We ran GGA-PBEsol on rhombohedral Na$_{2}$SnWO$_{6}$ (R$\bar{3}$, #148) and found that its K$_{0}$ is 142 GPa.
Experiment gives NbN (hexagonal epsilon-NbN, P63/mmc) a bulk modulus of 360 GPa (powder, synchrotron XRD in diamond-anvil cell). When WC-type NbN is calculated with PET-OMat-S (machine-learned potential), the K$_{0}$ is 316 GPa.
We ran MACE-MPA-0 (machine-learned potential) on monoclinic Al$_{8}$C$_{3}$Si$_{3}$ (Cm, #8) and found that its K$_{0}$ is 101 GPa.
When trigonal ordered GaP$_{0.5}$As$_{0.5}$ (P3m1, #156) is calculated with PET-OMat-S (machine-learned potential), the K$_{0}$ is 66 GPa.
In the lab, CO2 (I, Pa-3) shows a bulk modulus of 6 GPa (high-pressure phase, zero-pressure value). We ran r²SCAN on α-cristobalite-like CO$_{2}$ and found that its K$_{0}$ is 145 GPa.
We ran PET-OMAD-S (machine-learned potential) on orthorhombic ordered MgS$_{0.25}$Se$_{0.5}$Te$_{0.25}$ (Amm2, #38) and found that its K$_{0}$ is 44 GPa.
When hexagonal ZrMoS$_{4}$ (P$\bar{6}$m2, #187) is calculated with r²SCAN+rVV10, the K$_{0}$ is 49 GPa.
When monoclinic ordered Sn$_{0.25}$Ge$_{0.25}$Si$_{0.5}$O$_{2}$ (C2, #5) is calculated with GGA-PBEsol, the K$_{0}$ is 14 GPa.